Simulation summary

LuInSe₂ (R3m), +1% biaxial strain in the (0001) plane / HISS (remark: without LO-TO splitting) / top zone-centre optical mode 168 1/cm
InAl3AsP3 (Amm2) / DFT-PBEsol (remark: without LO-TO splitting) / top zone-centre optical mode 414 1/cm
SrBi2Ga2O7 (R32) / MACE-MPA-0 (machine-learned potential) (remark: without LO-TO splitting) / top zone-centre optical mode 723 1/cm
MgSc₂ZrN₄ (I4̄2m) / DFT-HSE06 (remark: without LO-TO splitting) / top zone-centre optical mode 708 1/cm
ZnSnSeO₆ (P312) / DFT-r2SCAN (remark: without LO-TO splitting) / top zone-centre optical mode 669 1/cm
In2Te2BrI (Cm) / rVV10 (remark: without LO-TO splitting) / top zone-centre optical mode 205 1/cm
CaH4Se2Br2 (C2/m) / DFT-r2SCAN (remark: without LO-TO splitting) / top zone-centre optical mode 2368 1/cm
Ru₂AuGa₄ (I4/mmm) / DFT-PBEsol (remark: without LO-TO splitting) / top zone-centre optical mode 250 1/cm
SrIn₅ (P6/mmm), +2.25% shear strain between [11-20] and [0001] / DFT-HSE06 (remark: without LO-TO splitting) / top zone-centre optical mode 128 1/cm
Ru₄RhAl₅ (P4/m) / DFT-PBEsol (remark: without LO-TO splitting) / top zone-centre optical mode 357 1/cm
orthorhombic Cu₂GeSe₃, +0.5% biaxial strain in the (010) plane / DFT-PBEsol (remark: without LO-TO splitting) / top zone-centre optical mode 262 1/cm
LaMn₂AlGaC (P4mm) / DFT-r2SCAN (remark: doubtful; without LO-TO splitting) / top zone-centre optical mode 435 1/cm
Cl (Cmce), at 8 GPa / optB86b-vdW (remark: without LO-TO splitting) / top zone-centre optical mode 447 1/cm; vs expt.: Cl (Cmce) at ambient pressure: highest zone-centre phonon 539 cm⁻¹ (Raman spectroscopy)
Ag₃VTe₄ (P4̄3m), -1% biaxial strain in the (110) plane / DFT-r2SCAN (remark: without LO-TO splitting) / top zone-centre optical mode 260 1/cm
CsOsF₆ (R3̄) / DFT-r2SCAN (remark: without LO-TO splitting) / top zone-centre optical mode 675 1/cm
Ca2Pt3Si (R-3m) / HISS (remark: without LO-TO splitting) / top zone-centre optical mode 266 1/cm